Simulation summary

FeB-type titanium monosilicide (space group Pnma, orthorhombic); PBE; volume: 15 Å³/atom
cubic Laves phase LaMg₂; r2SCAN; volume: 28 Å³/atom [experimental value: volume 28.27 Å³/atom (diffraction)]
tetragonal Li₂TaNbS₆ (space group P4/m, tetragonal); SevenNet-l3i5 (machine-learned potential); volume: 21 Å³/atom
orthorhombic Ba₂Sn (space group Pnma, orthorhombic), ε_[001] = +3%, uniaxial; PBE; volume: 45 Å³/atom
tetragonal copper(II) selenide (space group P4₂/mmc, tetragonal); MACE-MPA-0 (machine-learned potential); volume: 21 Å³/atom [experimental value: CuSe (P63/mmc): volume 19.31 Å³/atom (diffraction)]
cubic perovskite CaHfO3 (space group Pm-3m), at 12 GPa; PET-OMat-S+D3(BJ) (machine-learned potential); volume: 13 Å³/atom
cubic Cs₂LiSbI₆ (space group Fm3̄m, cubic), P = 1.5 GPa; PBEsol; volume: 38 Å³/atom
CdCo4O5 (space group Cm); PET-OMat-S (machine-learned potential); volume: 13 Å³/atom
ZrRh (space group Pm-3m); LDA; volume: 17 Å³/atom [experimental value: volume 17.24 Å³/atom (diffraction)]
monoclinic Al₃As₂Sb (space group Cm, monoclinic); r2SCAN; volume: 25 Å³/atom
orthorhombic W₃Mo₂ (space group Fmmm, orthorhombic), biaxially strained by -2% in the (001) plane; PBE; volume: 16 Å³/atom
rock-salt rubidium hydride, biaxially strained by -2% in the (001) plane; PBEsol; volume: 25 Å³/atom [experimental value: unstrained RbH (Fm-3m): volume 27.50 Å³/atom (diffraction)]
B2 ScAg; RPBE; volume: 21 Å³/atom [experimental value: volume 19.86 Å³/atom (diffraction)]
wurtzite zinc oxide (space group P6₃mc, hexagonal); PET-OMat-S (machine-learned potential); volume: 12 Å³/atom [experimental value: volume 11.90 Å³/atom (293 K, diffraction)]
AlTaO4 (space group P-4m2); PBEsol; volume: 10 Å³/atom [experimental value: AlTaO4 (C2/m): volume 11.73 Å³/atom (diffraction)]
rhombohedral MgZn₄S₅ (space group R3m, rhombohedral), biaxially strained by -1.5% in the (0001) plane; PET-OMat-S (machine-learned potential); volume: 20 Å³/atom